DFT results

| formula | space group | system | theory | calculated energy gap [eV] | measured |
|---|---|---|---|---|---|
| Ni7MnO8 | Fm-3m | - | r²SCANh | 2.59 | - |
| NaNbS6 | Cmcm, orthorhombic | - | r2SCAN | 0.61 | - |
| IrOsSbTeS2 | Pca2_1, orthorhombic | - | r²SCAN+rVV10 | 0.64 | - |
| RbAc6P5Te2 | R-3m, rhombohedral | - | HSE06 | 0.63 | - |
| CeCoGe2 | Cmcm | - | r2SCAN | 0.00 | band gap = 0 eV (a metal, no gap) |
| Ca6Mg19Al4 | F-43m, cubic | - | r2SCAN | 0.00 | - |
| Na2SiTeSe2 | Cmc21 | - | HSE06 | 2.89 | - |
| MoCoGeAs | P2_1/m, monoclinic | - | r2SCAN | 0.00 | - |
| silver tetrabromoaluminate (AgAlBr4) | I-4, tetragonal | - | HSE06 | 4.54 | - |
| Mg2ZnN2 | I4/mmm, tetragonal | - | HSE06 | 2.50 | - |
| CuSi2P3 | Cc, monoclinic | - | HSE06 | 0.98 | - |
| NbVO2F6 | Cm, monoclinic | - | r²SCAN+rVV10 | 2.90 | - |
| AcMo6Se8 | R-3, rhombohedral | - | r2SCAN | 0.00 | - |
| AgBe2AlO4 | R-3m, rhombohedral | start: HSE06 | GW (G₀W₀@HSE06) | 4.08 | - |
| Mg2AsN3 | Cmc2_1, orthorhombic | - | HSE06 | 4.16 | - |
| Ca4H5(NH)(NH2) | Pmc2_1, orthorhombic | - | DD-r²SCANH | 4.92 | - |
| Ga4AsPS3 | Pca2_1, orthorhombic | - | HSE06 | 2.91 | - |
| Lu2SCl4 | Pnna | - | HSE06 | 5.07 | - |
| copper(I) perrhenate (CuReO4) | P2/c, monoclinic | - | HSE06 | 0.75 | - |
| Si2(CN2)N2 | Aea2, orthorhombic | - | HSE06 | 5.78 | - |
| SrLaCuTe3 | Pnma, orthorhombic | - | HSE06 | 1.43 | - |
| MnIn14GeTe8Se16 | P1 | - | HSE06 | 1.71 | - |
| chalcopyrite copper gallium selenide | - | - | DD-r²SCANH with spin-orbit coupling | 1.25 | band gap = 1.68 eV (chalcopyrite) |
| CuV2O6 | Pbcn | - | r²SCAN+U+rVV10 | 1.51 | - |